First-principles data

| crystal | space group | case | functional | volume per atom [Å³/atom] | expt. |
|---|---|---|---|---|---|
| CuInP2Se6 | P31c | - | r²SCAN+rVV10 | 24 | - |
| orthorhombic NiScO3 | Cmcm | - | r²SCAN+U | 11 | - |
| trigonal RbSc(SO4)2 | P-3 | - | DFT-r2SCAN | 15 | - |
| IrP | P63/mmc | no spin | DFT-PBE | 15 | - |
| orthorhombic NaCuPdO2 | Imma | - | r²SCAN+rVV10 | 14 | - |
| LaAl(BO3)2 | R32 | - | DFT-HSE06 | 11 | - |
| cubic K2NiRuO6 | Fm-3m | - | r²SCAN+rVV10 | 12 | - |
| orthorhombic LiMn2S3 | Cmc2_1 | - | DFT-r2SCAN | 21 | - |
| tetragonal Li2MgZrO4 | I-4m2 | - | DFT-r2SCAN | 10 | - |
| langasite-type La3Zn3SbSi2O14 | - | - | DFT-HSE06 | 13 | - |
| orthorhombic Li2CoSe2 | Ibam | - | DFT-r2SCAN | 20 | - |
| triclinic RbInSn2Te6 | P1 | - | r²SCAN+rVV10 | 39 | - |
| tetragonal NiPd2Be3 | P4/mmm | - | DFT-r2SCAN | 10 | - |
| monoclinic TlMoCl4 | C2/c | - | r²SCAN+rVV10 | 25 | - |
| tetragonal ScAsO4 (scandium orthoarsenate) | I4_1/a | - | DFT-r2SCAN | 10 | - |
| orthorhombic Lu2Sc7Cl11 | Amm2 | - | DFT-r2SCAN | 27 | - |
| trigonal Bi2GaTe3Cl3 | P-3 | spin-restricted | r²SCAN+rVV10 | 30 | - |
| CaAuAs | I41md | - | DFT-r2SCAN | 23 | - |
| RbAg2VS4 | I-42m | - | DFT-PBE | 25 | - |
| orthorhombic Ta4ZnB4 | Immm | - | DFT-PBE | 12 | - |
| Zn-kapellasite (Cu3Zn(OH)6Cl2) | - | - | r²SCAN+rVV10 | 11 | Cu3Zn(OH)6Cl2 (R-3m): volume 10.51 Å³/atom (130 K, diffraction) |
| monoclinic Na2LaIO6 | P2_1 | - | DFT-PBE | 14 | - |
| monoclinic BaS2O7 (barium disulfate) | C2 | - | DFT-r2SCAN | 16 | - |
| tetragonal Lu12Ni2In3 | I4/mmm | - | DFT-r2SCAN | 25 | - |
| tetragonal NdSn2Sb2 | P4/nmm | - | r²SCAN+rVV10 | 29 | - |
| monoclinic Eu2Ti2O7 | C2/m | - | DFT-r2SCAN | 15 | Eu2Ti2O7 (Fd-3m): volume 12.08 Å³/atom (293 K, diffraction) |
| orthorhombic RbMnBr3 (rubidium manganese tribromide) | Cmcm | - | r²SCAN+U | 30 | RbMnBr3 (P63/mmc): volume 31.55 Å³/atom (diffraction) |
| monoclinic MnIn2CrO7 | C2/m | - | r²SCAN+U | 11 | - |
| cubic PbAcNi2O6 | Fm-3m | - | DFT-r2SCAN | 11 | - |
| hexagonal Na2O2 (disodium peroxide) | P-62m | - | r²SCAN+rVV10 | 12 | volume 12.48 Å³/atom (diffraction) |
| orthorhombic Cs2Ga2Te3Se | Imm2 | - | DFT-r2SCAN | 41 | - |
| triclinic MoRe2Te4 | P-1 | - | DFT-PBE | 26 | - |